SevenNet-l3i5 (machine-learned potential) run on Ag2InAuSn2 in P-4m2 (remark: doubtful: it relaxed to a cell whose proportions differ from the given one's by over 8%) finished: volume = 24.6 Å³ per atom
PET-OMat-S (machine-learned potential) run on Ruddlesden–Popper Ti2Sr3O7 finished: volume = 13.3 Å³ per atom [measured: volume = 12.92 Å³/atom (diffraction)]
PBEsol run on AlB2-type YB2 in P6/mmm finished: volume = 11.8 Å³ per atom [measured: volume = 11.98 Å³/atom (diffraction)]
PET-OMat-S (machine-learned potential) run on Al5N4Sb in I-4m2 finished: volume = 13.7 Å³ per atom
SCAN+rVV10 run on TeP2O6F2 in P-3 finished: volume = 13.8 Å³ per atom
r2SCAN run on AlLu in Pm-3m, -0.8% [001] uniaxial strain finished: volume = 21.3 Å³ per atom
r2SCAN run on Al2Te2S in P1 finished: volume = 28.6 Å³ per atom
PET-OMAD-S (machine-learned potential) run on Ga2In4N3As3 in P3m1 finished: volume = 19.6 Å³ per atom